Calculated properties

ZrCuIn (#216) by DFT-PBEsol (remark: without LO-TO splitting) → highest phonon wavenumber at q = 0 (without LO–TO splitting) 217 1/cm
GaGe2Sb (I-42d) by MACE-MPA-0 (machine-learned potential) → softest optical mode frequency at q = 0 (negative if unstable) 45.00 1/cm
MgZnSeTe (I212121), at 8 GPa by PET-OMAD-S (machine-learned potential) → softest optical mode frequency at q = 0 (negative if unstable) 24.02 1/cm
Ba3Sb2 (#164), on the lattice of Ba3Bi2 by DFT (LDA) (remark: doubtful: the gap is so narrow that the bands may be crossed or inverted) → calculated Eg^dir 0.436 eV
Nb3Mo (#71) by SevenNet-0 (machine-learned potential) → softest optical mode frequency at q = 0 (negative if unstable) 88.66 1/cm
Au3Ag2 (#12), at 8 GPa by DFT-PBEsol → volume per atom 16.1 Å^3/atom
Na2CdGeSeS3 (#8) by DFT-r2SCAN → aggregate compressional wave velocity VP 3.506 km s⁻¹, transverse acoustic velocity vT in polycrystalline form 1.737 km s⁻¹, elastic Debye temperature θD 206.6 K
SiTiN2O (#107) by AM05 → hole eff. mass (directional harmonic avg.) 0.717 mₑ
Sn3S2Se (#71), on the lattice of Pb3S2Se by N12-SX → calculated Eg^dir 0.241 eV
Ba2Zn2GeSn (P-6m2) by DFT-PBEsol → elastic tensor component C33 59.90 GPa, elastic tensor component C44 27.43 GPa, direction-averaged Drude plasma frequency 2.116 eV, unscreened plasma energy in the basal plane 2.476 eV, bulk resistivity × MFP, directional mean 52.46 10⁻¹⁶ Ω m², ρ0λ within the basal plane 40.19 10⁻¹⁶ Ω m²
CaAu2AgZn2 (#164), -3% biaxial strain in the (0001) plane by DFT-r2SCAN (remark: without LO-TO splitting) → highest phonon wavenumber at q = 0 (without LO–TO splitting) 206 1/cm
Sc3ZrTi2Co6 (#65) by DFT (LDA) → electronic density of states near the Fermi level (within about 0.4 eV) 0.947 states/eV per atom, largest atomic spin magnetic moment 0.000 μ_B
SrCa3Li2 (#99) by DFT-r2SCAN → ρ_calc 1.614 g/cc, average distance from each atom to its closest neighbor 3.500 Å, unit-cell parameter a 4.063 Å, c-axis lattice parameter 13.82 Å, mean bond length between the Li site and its 8 nearest neighbours 3.522 Å
Si5C (#156) by r²SCAN+rVV10 → calculated electronic band gap 0.00 eV
Fe2Pt (Cmmm) by DFT-PBEsol → volume per atom 12.8 Å^3/atom
Pb2ZnSSe2 (#44) by DFT-PBEsol → hole eff. mass (directional harmonic avg.) 0.535 mₑ, Voigt–Reuss–Hill shear modulus 14.82 GPa, Young's modulus (Voigt–Reuss–Hill average) 39.01 GPa, ν_VRH 0.317, aggregate compressional wave velocity VP 2.784 km s⁻¹
Al2O3 (R-3) by DFT-r2SCAN → softest optical mode frequency at q = 0 (negative if unstable) 282.6 1/cm, ε∞ (isotropic average) 2.964, n_avg (long-wavelength limit, mean over directions) 1.722, birefringence Δn (ne − no) -0.037; vs measured: Al2O3 (phase not stated): electronic permittivity 3.1 (from n squared), refractive index 1.76 (at 500 nm, bulk), size of the birefringence 0.008
Si (#12), at 0.5 GPa by DFT-PBEsol → volume per atom 20.7 Å^3/atom; vs measured: Si (Fd-3m) at ambient pressure: volume 20.02 Å³/atom (300 K, diffraction)
Y4Si2N (#139) by DFT-r2SCAN → volume per atom 22.6 Å^3/atom
La3CoSb (#221) by DFT-PBEsol → ΔEf -0.53 eV per atom
LiSr2AgO4 (#123), +1.5% uniaxial strain along [001] by HSEsol → softest optical mode frequency at q = 0 (negative if unstable) 97.50 1/cm
Cu2Te2S (C2/m), on the lattice of Ag2Te2S by DFT-HSE06 → calculated electronic band gap 0.00 eV
CdIn4P4Se (R3m) by DFT-HSE06 → calculated Eg^dir 1.221 eV
Hf3Sc2Zn (#123) by PET-OMat-S (machine-learned potential) → incompressibility 81 GPa
Ca6Mg2CuAg3 (I4mm) by DFT-PBEsol → volume per atom 25.7 Å^3/atom
PdAu (#166) by DFT-HSE06 → calculated electronic band gap 0.00 eV
Zr3TeSe5 (#157) by HSE06+D3(BJ) → ΔEf -1.45 eV per atom
Mg2RuIn2Ga (C2/m) by DFT-HSE06 (remark: doubtful: the cell and its end members may not have kept one structure) → enthalpy of mixing ΔH_mix from the R-3m end members Mg2RuGa3 and Mg2RuIn3 20.45 meV/atom
La2PtSe (#123) by r²SCAN+SOC → volume per atom 28.2 Å^3/atom
HfNb2Al (#123), on the lattice of TaNb2Al by DFT-r2SCAN → electronic density of states near the Fermi level (within about 0.2 eV) 0.872 states/eV per atom, mean Fermi speed 3.303 10⁵ m/s, direction-averaged Drude plasma frequency 4.338 eV, unscreened plasma energy in the basal plane 4.243 eV, c-axis Drude plasma frequency 4.521 eV, bulk resistivity × MFP, directional mean 10.36 10⁻¹⁶ Ω m²
Ga3N2As (#156), +2% biaxial strain in the (10-10) plane by DFT-PBEsol → softest optical mode frequency at q = 0 (negative if unstable) 31.27 1/cm
cubic inverse perovskite Ca3SiO by DFT-HSE06 → volume per atom 20.8 Å^3/atom; vs measured: Ca3SiO (Pnma): volume 20.98 Å³/atom (diffraction)